compound & symmetry & system & lab value & method & result \\
\hline
Nb$_{2}$SiP$_{2}$ & Pmmn & - & - & r²SCAN & calculated bandgap energy 0.00 eV \\
CuAlZrSiN4 & Pc & C on N's site & - & the study of a defect (r2SCAN, against HSE06's band edges) & E$_{form}$ (mid-gap Fermi level, growth conditions favoring the defect) 3.51 eV \\
bismuth zinc tantalum oxide BiZn$_{2}$Ta$_{3}$O$_{12}$ & P$\bar{4}$2$_{1}$m & - & - & r²SCAN & net spin moment 0.00 μB per atom \\
CsBiO2 & C2/c & - & - & HSE06 & net spin moment 0.00 μB per atom \\
Pd-Cu-Ag-Au compound Pd$_{2}$Cu$_{10}$AgAu$_{11}$ & P4mm & - & - & r²SCAN & mean atomic volume 14.8 Å³ per atom \\
tantalum monoxide & P$\bar{6}$2m & - & TaO (Fm-3m): volume 10.50 Å³/atom (diffraction) & r²SCAN & mean atomic volume 11.6 Å³ per atom \\
Ti-Cu-Hg compound Ti$_{2}$CuHg & P4/nmm & - & - & r²SCAN & density 9.06 g/cc; energy relative to the most stable decomposition products 31 meV per atom; atomization energy per atom 3.53 eV/atom; electronic DOS g(E$_{F}$) 0.43 per eV per atom \\
scandium gallium titanium oxide Sc$_{3}$Ga$_{4}$TiO$_{12}$ & P$\bar{1}$ & - & - & r²SCAN & mean atomic volume 11.6 Å³ per atom \\
CsBa5Ti17NbSb24 & Fmm2 & - & - & r2SCAN+rVV10 & calculated bandgap energy 0.00 eV \\
zinc tantalum sulfide ZnTa$_{3}$S$_{6}$ & P6$_{3}$/mcm & - & - & GGA-PBEsol & mean atomic volume 18.0 Å³ per atom \\
Cs$_{3}$LiAgCuTeS$_{2}$ & P2$_{1}$/m & - & - & HSE06+D3 & heat of formation -0.96 eV/atom \\
CaMgBiI & R-3m & - & - & r2SCAN+rVV10 & mean atomic volume 34.1 Å³ per atom \\
(111)-oriented Sc$_{2}$TeS$_{2}$ surface & Fddd & - & - & r²SCAN & specific surface energy 0.49 J m-2 \\
CsLiHfTeS$_{2}$ & Cmcm & no spin & - & r2SCAN+rVV10 & mean atomic volume 27.7 Å³ per atom \\
potassium copper silicide KCu$_{5}$Si$_{3}$ & Cmcm & (001) face & - & r²SCAN & specific surface energy 0.81 J m-2 \\
CaY3Si4 & Pmmn & - & - & r²SCAN & weighted surface energy γ̄ (Wulff shape) 0.84 J m-2; Wulff area ratio A$_{hkl}$/A$_{total}$ for the dominant form 45 %; flatness of the crystal's equilibrium form 1.66; elongation of the crystal's equilibrium form 1.23; sphericity (Wulff construction) 0.82; nanoparticle formation energy (size 5 nm) -0.656 eV/atom \\